Computed values

When NiPt intermetallic (R-3m, #166) is calculated with DFT-LDA, the lattice constant a is 2.666 Å, the lattice constant c is 12.43 Å, the density is 16.53 g/cm³, the mean distance to the nearest neighbour is 2.580 Å and the shortest distance between two atoms is 2.580 Å.

We ran optB88-vdW on Pb6SeS5 (C2/m) (remark: doubtful) and found that its mean electron effective mass is 0.15 electron masses.

When a neutral Ge vacancy (V_{Ge}) in zincblende Si0.5Ge0.5 (F-43m, #216) (32 atoms per supercell) is calculated with DFT-LDA (remark: doubtful: the moment doesn't fit the electron count, so bands are partly filled on this k-mesh), the net spin moment of the cell is 0.658 μB and the largest spin moment on one atom is 0.103 μB.

When a neutral Zr vacancy (V_{Zr}) in hafnium zirconium titanium nitride HfZrTiN3 (P3m1, #156) (24 atoms per supercell) is calculated with DFT (PBE), the mean outward shift of the defect site's first shell of neighbours is 0.057 Å and the largest shift of a host atom is 0.117 Å.

We ran HSE06@PBE on the orthorhombic Ta3N5(001) surface (10.2 Å thick) and found that its calculated band gap is 2.4 eV.

When the (001) surface of CdAl5 (P2/m) (14.4 Å film) is calculated with DFT (PBE), the surface energy is 0.8 J/m².

When ordered PtGe0.5Si0.5 (P2_1/m, #11) is calculated with PET-OMAD-S (machine-learned potential), the bulk modulus is 171 GPa.

When the (11-20) surface of delafossite AgInO2 (R-3m) (6.6 Å film) is calculated with LAK (remark: doubtful: it includes the strain energy of another functional's geometry), the surface energy is 1.0 J/m².

When ScVAs2Cl2 (Pm, #6) is calculated with HSE06 hybrid DFT, the calculated band gap is 1.1 eV.

We ran HSE06 hybrid DFT on the TiBrCl(100) surface (P4/nmm, #129) (9.2 Å thick) and found that its electron affinity is 2.5 eV.

We ran DFT (PBE) on Si4Ge3C (P-43m, #215) and found that its volume is 19 Å³ per atom.

We ran PET-OMAD-S (machine-learned potential) on a two-dimensional crystal of Sn2S2TeSe (remark: doubtful: the cell and its end members may not have kept one structure) and found that its energy of mixing from SnSSe and SnSTe as such sheets is 2.305 meV/atom.

When the O'3-NaNiO2(100) surface (5.0 Å thick) is calculated with optB88-vdW (remark: doubtful: the cells may differ in a second way, such as a distortion that only some of them made, so their differences needn't come from the stated change), the ionization potential is 6.5 eV.

When a neutral Al vacancy (V_{Al}) in gallium aluminum nitride Ga2AlN3 (P3m1, #156) (24-atom supercell, elemental reference states) is calculated with MACE-MPA-0+D3(BJ) (machine-learned potential), the formation energy is 9.5 eV.

When the potassium strontium phosphide K5Sr2P3 (I4/mmm, #139) is calculated with r2SCAN meta-GGA, the volume is 34 Å³ per atom.

When zincblende BP (F-43m, #216) is calculated with HSE06@PBE, the calculated band gap is 2.0 eV. Measurements on BP (F-43m) find a band gap of 2.0 eV (298 K).

When Sn3PbSe2S2 (P4/mmm, #123) is calculated with PET-OMat-S (machine-learned potential), the shear modulus (Hill average) is 23.38 GPa, the Young's modulus (Hill average) is 60.31 GPa, the Poisson's ratio (Hill average) is 0.290, the longitudinal speed of sound in a polycrystal is 3.618 km/s, the transverse speed of sound in a polycrystal is 1.969 km/s and the elastic Debye temperature is 217.9 K.

We ran DFT (PBEsol) on a neutral In vacancy (V_{In}) (site 2 of 3) in ordered In0.75Ga0.25P (R3m, #160) (32 atoms per supercell) and found that its mean outward shift of the defect site's first shell of neighbours is -0.274 Å and its largest shift of a host atom is 0.311 Å.

We ran PBE0@PBE on the (110) surface of HfGeTe4 (Cmc21) (7.7 Å film) and found that its calculated band gap is 1.6 eV. In experiments on bulk HfGeTe4 (Cmc21), the optical gap is 0.6 eV (assuming an indirect gap, at room temperature, from a Tauc plot of absorption).

We ran DFT (PBE) on the B1 SnC(001) surface (11.9 Å thick) (remark: doubtful) and found that its density of states within about 0.2 eV of the Fermi level is 0.381 states/eV per atom.

When a film with its surfaces parallel to the (100) planes of Ni2MnGa intermetallic (thickness ≈ 8 Å, indexed as {110} in the underlying tetragonal cell, Re substituted for the outermost Mn) is calculated with DFT (PBE), the density of states within about 0.2 eV of the Fermi level is 1.002 states/eV per atom, the spin polarisation near the Fermi level is 12.04 % and the largest spin moment on one atom is 3.207 μB.

When CuPt-ordered InAlP2 (R3m) is calculated with DFT (PBE), the calculated widest gap near the Fermi level is 1.402 eV and the calculated gap between filled and empty levels is 1.402 eV. When Al0.5In0.5P (alloy, F-43m) is measured, the smallest direct gap is 2.69 eV (film, 5 K).

When Nb substituting for Re in BaReO3 (Pm-3m) (12.5% Nb) is calculated with DFT (PBE), the lattice constant a is 4.061 Å, the mean distance from the doped site to its 6 nearest neighbours is 2.017 Å and the change in volume per atom is 0.608 %.

We ran HSE06@PBE on the (110) surface of Li2ClBr (P4/mmm) (5.3 Å film) and found that its calculated smallest direct gap is 6.543 eV.

When the (11-20) surface of Al2PSb (R3m) (10.3 Å film) is calculated with DFT-LDA (remark: doubtful: it includes the strain energy of another functional's geometry), the surface energy is 0.7 J/m².

When a neutral B vacancy (V_{B}) (site 2 of 2) in magnesium scandium boride MgScB4 (Pmmm, #47) (24 atoms per supercell) is calculated with DFT (PBEsol), the density of states within about 0.4 eV of the Fermi level is 0.260 states/eV per atom.

We ran DFT (PBEsol) on a neutral Cu-on-Al antisite in Al2Cu (P-3m1) (27-atom cell) and found that its density of states within about 0.4 eV of the Fermi level is 0.290 states/eV per atom.

When a two-dimensional crystal of WMo2S4TeSe is calculated with rSCAN (remark: doubtful), the ionization potential is 5.4 eV.

We ran SCAN on the (100) surface of Si3Ge2Sn (Imm2) (4.1 Å film, hydrogen-capped) and found that its ionization potential is 5.0 eV.

When SnGe2SiO8 (Pm, #6) is calculated with rigid-ion Morse (force field), the volume is 10 Å³ per atom.

When Hf substituting for Ta in Ta2O5 (Pmmn) (25% Hf) is calculated with DFT (PBEsol) (remark: doubtful: the moment doesn't fit the electron count, so bands are partly filled on this k-mesh), the net spin moment of the cell is 0.514 μB and the largest spin moment on one atom is 0.168 μB.

When the ordered CdSe0.5Te0.5(100) surface (P4/nmm, #129) (6.3 Å thick) is calculated with PET-OMat-S (machine-learned potential), the surface energy is 0.4 J/m².